Measurements on AgGaSe2 (I-42d) find a C44 of 21.2 GPa (inelastic neutron scattering) and a Debye temperature of 156 K (chalcopyrite).
Q: What does PBEsol give for chalcopyrite AgGaSe2?
A: The elastic constant C44 is 22.67 GPa, the Poisson's ratio (Hill average) is 0.366, the longitudinal speed of sound in a polycrystal is 3.889 km/s, the transverse speed of sound in a polycrystal is 1.786 km/s and the elastic Debye temperature is 206.5 K.

Task: estimate the MACE-MPA-0 (machine-learned potential) result for Sc4IrBi2 in I4/mcm, no. 140.
Answer: elastic constant C44 16.03 GPa, Poisson's ratio (Hill average) 0.281, longitudinal speed of sound in a polycrystal 3.182 km/s, transverse speed of sound in a polycrystal 1.758 km/s and elastic Debye temperature 200.2 K